Computed values

Q: What does DFT (r2SCAN) give for Sc8RhTi31N40 [P4/m]?
A: The volume per atom is 9.8 Å3/atom.

Task: estimate the DFT (r2SCAN) result for rhombohedral Rh (rhodium metal) [R3m, no. 160].
Answer: volume per atom 14.1 Å3/atom
In experiments on Rh (Fm-3m), the volume is 13.75 Å³/atom (diffraction).

Q: What does r²SCAN+rVV10 give for monoclinic ZrScGe<sub>2</sub> [P2/c, no. 13]?
A: The volume per atom is 18.8 Å3/atom.

Q: What does DFT (r2SCAN) give for trigonal Ta<sub>6</sub>C<sub>5</sub>Te [P-3m1, no. 164]?
A: The volume per atom is 12.6 Å3/atom.